| crystal | space group | system | theory | remark | result | experimental value |
|---|---|---|---|---|---|---|
| ScAlNb2O8 | Cm | - | MACE-MPA-0 (machine-learned potential) | without LO-TO splitting | highest optical phonon frequency at Γ 871 cm-1 | - |
| ordered AgCl0.6Br0.4 | Immm | - | PBE+rVV10L+U | - | me* 0.23 m₀ | - |
| ferroelectric LiNbO3 | R3c | -1% biaxial strain in the (10-10) plane | PET-OMat-S (machine-learned potential) | - | strain energy per atom 1.521 meV per atom; average in-plane stress (tensile positive) -2.233 GPa | - |
| H2GeMoO6 | R-3 | on the lattice of H2SnMoO6 | HSE06 hybrid DFT | - | calculated direct band gap 2.767 eV | - |
| TiRu | P-6m2 | - | SCAN | - | DOS within ~0.2 eV of EF 0.883 states/eV per atom; average electron speed at the Fermi level 4.118 10⁵ m/s | - |
| alpha-cristobalite silicon dioxide | - | -1.2% biaxial strain in the (001) plane | non-SCC DFTB (tight binding) | - | cell volume per atom 13.1 A^3/atom | unstrained SiO2 (P41212): volume 14.27 Å³/atom (296 K, diffraction) |
| Sr2BiTaO6 | R-3 | +3% biaxial strain in the (0001) plane | r2SCAN meta-GGA | - | calculated direct band gap 2.562 eV | - |
| In2GaAlP4 | P-4m2 | - | r2SCAN meta-GGA | - | cell parameter a 4.008 angstrom; unit cell dimension c 11.40 angstrom; theoretical density 4.083 g/cm3; mean nearest-neighbor separation 2.424 angstrom; d_min(P–first shell) 2.386 angstrom; longest P–neighbour distance in the first coordination sphere 2.535 angstrom | - |